Computed values

According to r2SCAN+rVV10, cubic potassium hexabromopalladate(IV) (gap: HSE06, wavelength: 589, thickness: 500) has a calculated EP at the smallest direct gap of 0.00 eV.
According to r2SCAN meta-GGA, Li3B2O4F in P2_1 has a heat of formation of -2.66 eV per atom.
At the r2SCAN meta-GGA level, Pt2Ga3 in P-3m1 shows a cell volume per atom of 16.4 Å³ per atom. In experiments on it, the volume is 15.95 Å³/atom (diffraction).
At the r2SCAN+rVV10 level, CsPd2F5 in Imma shows a cell volume per atom of 16.7 Å³ per atom. As measured, it has a volume of 17.03 Å³/atom (diffraction).
At the r2SCAN meta-GGA level, Lu2Sn3Ge in I4_1md shows a cell volume per atom of 23.7 Å³ per atom.
According to r2SCAN meta-GGA, vanadium pentoxide (V2O5) in I2_13 has a cell volume per atom of 29.1 Å³ per atom. In experiments on V2O5 (Pmmn), the volume is 12.91 Å³/atom (diffraction).
At the r2SCAN meta-GGA level, NaTlW2O8 in I-4 shows a cell volume per atom of 12.4 Å³ per atom.
At the r2SCAN+U+rVV10 level, CsMnF4 in P4/mbm shows a maximum local magnetic moment of 3.25 Bohr magnetons, a μ0M of 0.00 T and an energy by which FM order is favored over the best competing order of -7 meV per magnetic atom. When CsMnF4 (P4/n) is measured, the ordered moment is 4 μB (for Mn, 2.2 K, neutron powder diffraction).
According to r2SCAN meta-GGA, NaCrSe in P4/nmm has a cell volume per atom of 20.4 Å³ per atom.
According to r2SCAN meta-GGA, Re9Cu3Al8 in I4/mmm has a heat of formation of -0.24 eV per atom.
At the DFT (PBE) level, SrCrHO2 in P4/mmm shows a cell volume per atom of 11.1 Å³ per atom.
According to r2SCAN+U, NaAgFe2O4 in P6_3/mmc has a ρ of 5.51 g/cm^3 and a ΔE vs. competing phases of -1 meV per atom.